{"formula": "HfSSe", "sg": "C2/c, #15", "case": "sheet, 2 layers thick", "xc": "rMS-RPBEl", "E_vac − E_CBM [eV]": 4.89}
{"formula": "Ni2In3 intermetallic", "sg": "P-3m1, #164", "case": "(11-20) face, 4.4 Å thick", "xc": "HISS", "remark": "doubtful", "electronic DOS in a window of about ±0.2 eV centered on the Fermi energy [states/eV per atom]": 0.351}
{"formula": "Ge2Mg2P3Sb", "sg": "C2, #5", "xc": "DFT (PBEsol)", "transverse elastic wave velocity in the polycrystal [km s⁻¹]": 2.692, "elastic-constant Debye temperature T_D [K]": 311.4}
{"formula": "cobalt zirconium silicide (Co2ZrSi2)", "sg": "I4/mmm, #139", "case": "Hf substitutional on Co (HfCo), 1 out of 10", "xc": "r2SCAN+rVV10", "electronic DOS in a window of about ±0.4 eV centered on the Fermi energy [states/eV per atom]": 0.501}
{"formula": "PSi", "sg": "Pnnm, #58", "xc": "hybrid DFT (HSE06)", "computed bandgap [eV]": 1.36, "measured": "PSi (Cmc21): band gap 1.71 eV"}
{"formula": "CdZn4O5", "sg": "I-4", "case": "(100) surface, 11.0 Å film", "xc": "optPBE-vdW", "remark": "doubtful: it includes the strain energy of another functional's geometry", "surface energy σ [J/m²]": 1.45}
{"formula": "HgSTe3Zn3(010)", "sg": "Amm2, #38", "case": "17.0 Å thick", "xc": "r2SCAN+rVV10", "E_vac − E_CBM [eV]": 4.88}
{"formula": "Ga3P2As", "sg": "P3m1", "case": "neutral As-on-Ga antisite (site 4 of 6), 48-atom cell", "xc": "DFT (PBEsol)", "computed E_LUMO − E_HOMO [eV]": 0.094}
{"formula": "Se2Te", "case": "sheet", "xc": "AM05", "valence band maximum below the vacuum level [eV]": 5.68}
{"formula": "La2Ir intermetallic", "case": "(10-10) film, about 11 Å thick, with cerium in place of the outermost lanthanum", "xc": "DFT (PBEsol)", "electronic DOS in a window of about ±0.2 eV centered on the Fermi energy [states/eV per atom]": 2.580, "spin polarisation near the Fermi level [%]": 60.48, "maximum spin magnetic moment on a single atom [μB]": 0.819}
{"formula": "FeCoNi4 intermetallic", "sg": "Pmm2, #25", "case": "(110) face, 6.0 Å thick", "xc": "hybrid DFT (HSE06)", "remark": "doubtful: it includes the strain energy of another functional's geometry", "surface energy σ [J/m²]": 1.70}
{"formula": "scandium indium aluminum nitride (Sc2InAlN4)", "sg": "P4/mmm, #123", "xc": "MACE-MPA-0+D3(BJ) (machine-learned potential)", "arithmetic mean of the Voigt and Reuss shear moduli [GPa]": 133.8, "polycrystalline Young's modulus (Hill) [GPa]": 331.5, "elastic stiffness coefficient c11 [GPa]": 414.2, "elastic stiffness coefficient c12 [GPa]": 95.66, "elastic stiffness coefficient c13 [GPa]": 127.5, "elastic stiffness coefficient c33 [GPa]": 370.8}
{"formula": "iron nitride (FeN2)", "sg": "Pnnm, #58", "case": "(010) face, 11.4 Å thick", "xc": "DFT-LDA", "work function [eV]": 4.23}
{"formula": "Al2As4GaIn7P6", "sg": "C2, #5", "xc": "DFT (r2SCAN)", "average electron effective mass [m₀]": 0.08}
{"formula": "CaO6PdSe(11-20)", "sg": "P312, #149", "case": "10.0 Å thick", "xc": "HISS", "valence band maximum below the vacuum level [eV]": 8.20}
{"formula": "AlAs4InSb2", "sg": "I-4, #82", "xc": "DFT (r2SCAN)", "V/N [A^3/atom]": 29.7}
{"formula": "hafnium germanide (Hf3Ge2)", "sg": "P4/mbm, #127", "case": "Be substitutional on Ge (BeGe), 1 out of 12", "xc": "SevenNet-0 (machine-learned potential)", "substitution energy E_sub [eV]": 1.35}
{"formula": "indium niobium oxide (InNbO4)", "sg": "P2/c, #13", "case": "Ga substitutional on In (GaIn), 1 out of 4", "xc": "PET-OMat-S+D3(BJ) (machine-learned potential)", "substitution energy E_sub [eV]": -0.14}
{"formula": "AsClTe", "sg": "P3m1, #156", "case": "sheet, 1-layer", "xc": "r2SCAN+D3(BJ)", "cleavage energy [J/m²]": 0.39}
{"formula": "Ag4Zn intermetallic", "sg": "C2/m, #12", "case": "Cu substitutional on Zn (CuZn), 1 out of 7", "xc": "vdW-DF2", "remark": "doubtful: it includes the strain energy of another functional's geometry", "substitution energy E_sub [eV]": 0.12}
{"formula": "lanthanum gallium selenide (LaGaSe2)", "sg": "Pmc21, #26", "case": "neutral La vacancy (VLa), 32-atom supercell, referenced to the pure elements", "xc": "DFT (r2SCAN)", "ΔE_f [eV]": 6.25}
{"formula": "beryllium cadmium selenide (BeCd3Se4)", "sg": "P-43m, #215", "case": "Ga substitutional on Cd (GaCd), 1 out of 12", "xc": "DFT (r2SCAN)", "substitution energy E_sub [eV]": 1.36}
{"formula": "scandium titanium antimonide (Sc4TiSb5)", "sg": "I4/mmm, #139", "case": "(110) face, 11.5 Å thick", "xc": "hybrid DFT (HSE06)", "electronic DOS in a window of about ±0.2 eV centered on the Fermi energy [states/eV per atom]": 0.289}
{"formula": "WAl intermetallic", "case": "(001) film, approximately 12 Å thick, {100} in cubic notation, with copper replacing the outermost aluminum", "xc": "DFT (PBEsol)", "work function [eV]": 4.78}